Calculated properties

At the PBE+D3(BJ) level, a neutral sulfur vacancy defect in trigonal ordered AlTe$_{0.25}$Se$_{0.5}$S$_{0.25}$ in P3m1, trigonal (32-atom supercell) shows a mean outward NN displacement Δr around the defect of -0.215 Å and a maximum atomic displacement in the host lattice of 0.215 Å.
At the HSE06@PBE level, a neutral aluminum vacancy defect in cubic tricesium hexafluoroaluminate (40-atom supercell) shows a computed maximum gap around the Fermi energy of 5.964 eV, a computed E$_{LUMO}$ − E$_{HOMO}$ of 1.397 eV, a total magnetic moment per cell of 3 μ_B and a largest local magnetic moment (spin contribution) of 0.302 μ_B.
At the DFT (PBEsol) level, orthorhombic tantalum(V) oxide in Cmmm, orthorhombic shows a heat of formation of -2.9 eV per atom. Experiment gives Ta2O5 (phase not stated) a formation enthalpy of -2100 kJ/mol (298 K).
At the LAK level, antimony on the sulfur site in a sheet of hafnium disulphide (with 12.5% antimony) (remark: doubtful: the moment doesn't fit the electron count, so bands are partly filled on this k-mesh) shows a total magnetic moment per cell of 0.840 μ_B and a largest local magnetic moment (spin contribution) of 0.222 μ_B.
At the DFT (PBE) level, fct iron platinum shows a DOS near E$_{F}$ (about ±0.2 eV) of 0.623 states/eV per atom, a ⟨v$_{F}$⟩ of 5.312 10⁵ m/s, a spin polarization near the Fermi level of -35.64 % and a largest local magnetic moment (spin contribution) of 2.899 μ_B. Measurements on it find an ordered moment of 2.8 μB (for Fe, by neutron diffraction, on a bulk sample).
At the HSE06@PBE level, a 2D sheet of rhombohedral tungsten disulphide (1L) shows a computed VBM–CBM gap of 2.4 eV. In experiments on WS2 (R3m), the optical gap is 1.95 eV (film, 1 layer, 295 K, micro-photoluminescence peak).
According to DFT (PBE), a neutral Mg vacancy in PbMg2S3O12 in P63/m (36-atom cell, from the pure elements) (remark: doubtful) has a formation energy E$_{f}$ of 8.3 eV.
At the SCAN level, cubic ordered Rb$_{0.25}$Na$_{0.75}$F in Pm$\bar{3}$m, cubic (remark: doubtful: it includes the strain energy of another functional's geometry) shows an E$_{mix}$ (ref. NaF and RbF, both Fm$\bar{3}$m) of 169.4 meV/atom.
According to DFT (PBEsol), the (11$\bar{2}$0) trigonal Ga$_{2}$NAs surface in P3m1, trigonal (5.4-Å-thick slab) has an electron affinity of 4.5 eV.
At the DFT (PBEsol) level, Nb substituting for Zr in monoclinic ZrO2 in P21/c (1 in 8) shows a computed maximum gap around the Fermi energy of 3.061 eV and a computed E$_{LUMO}$ − E$_{HOMO}$ of 0.057 eV. Experimentally, undoped ZrO2 (P21/c) has a band gap of 5.5 eV.
At the DFT (PBE) level, a 2D sheet of tungsten telluride shows an ionization potential of 4.7 eV.
At the HSE06 hybrid DFT level, the (010) surface of AuAlC2N4 in C2/m (7.9 Å film) shows an ionization potential of 6.3 eV.
At the SevenNet-0 (machine-learned potential) level, trigonal In$_{3}$Al$_{3}$Sb$_{2}$PAs$_{3}$ in P31m, trigonal shows a bulk modulus K of 53 GPa.
At the DFT (PBE) level, trigonal Sn$_{2}$SiGe$_{3}$ in P3m1, trigonal shows a cell volume per atom of 27 A^3/atom.
According to DFT (PBEsol), rhombohedral ordered Ga$_{0.2}$Al$_{0.8}$P$_{0.8}$As$_{0.2}$ in R3m, rhombohedral has a polycrystalline shear wave velocity of 3.898 km s⁻¹ and a Debye characteristic temperature from elastic data of 469.2 K.
At the HSE06@PBE level, a 2D sheet of trigonal PbZrBr$_{6}$ in P312, trigonal (3 monolayers) shows an electron affinity of 3.5 eV.